Calculated properties

| formula | space group | functional | volume [Å³/atom] | experiment |
|---|---|---|---|---|
| Cs2SnP2Se6 | P21/c | vdW-DF3-opt2 | 32.3 | volume 32.97 Å³/atom (293 K, diffraction) |